Simulation summary

At the CHGNet 0.3.0 (machine-learned potential) level, SrAl2Si2 (space group P-3m1) (+2% uniaxial strain along [0001]) shows a total energy per atom referenced to zero strain of 0.485 meV atom⁻¹ and a uniaxial stress (tension positive) of 0.312 GPa.

According to PBE+U, Eu3ReB7 (space group #63) has a magnetic moment of 1.87 Bohr magnetons per atom.

At the Stillinger-Weber (force field) level, CdHg4Se5 (space group #44) shows a V/N of 28.1 Å3/atom.

According to WC, CdCuO2 (space group R3m) has a theoretical bandgap of 0.00 eV.

According to PBEsol, Hf2Zr3Ti3N8 (space group #10) ((001)-plane biaxial strain: -4.5%) has a N(E) within ~0.4 eV of EF of 0.315 states/eV per atom, a total energy per atom referenced to zero strain of 110.0 meV atom⁻¹ and a mean in-plane normal stress in the tension-positive convention of -40.83 GPa.

At the revPBE level, NiAs-type chromium monoantimonide (P63/mmc before relaxation) shows a N(E) within ~0.4 eV of EF of 0.557 states/eV per atom, a degree of spin polarisation around EF of 35.83 % and a maximum atom-resolved spin moment of 2.858 μB. Measurements on it find an ordered moment of 2.8 μB (NiAs type, for Cr, neutron diffraction).

According to PBEsol, CrCS (space group #31) ((001)-plane biaxial strain: +0.8%) has a unit cell dimension a of 2.913 Å, a b of 5.265 Å, a lattice parameter c of 4.254 Å, a density ρ of 4.891 g/cm³, an average nearest-neighbour interatomic distance of 1.803 Å and a shortest bond length from S to its first coordination sphere of 1.719 Å.

At the LDA level, R8 germanium (at 2.5 GPa) shows a V/N of 19.2 Å3/atom. In experiments on Ge (Fd-3m) at ambient pressure, the volume is 22.64 Å³/atom (298 K, diffraction).

At the PBE level, RbBe2BO3F2 (space group #155) (lattice fixed to that of CsBe2BO3F2) (remark: without LO-TO splitting) shows an ω_max(Γ) of 1249 cm^-1.

According to r²SCAN, Sr2SnPbO6 (space group #225) has a V/N of 14.3 Å3/atom.

At the PBE level, gold dioxide (space group #225) (remark: doubtful: it includes the strain energy of another functional's geometry) shows an E − E(Fd-3m) of 202.3 meV atom⁻¹.

According to PET-OMat-S (machine-learned potential), Ti3MoAl8 (space group Imm2) (-1% uniaxial strain along [100]) has a V/N of 15.7 Å3/atom.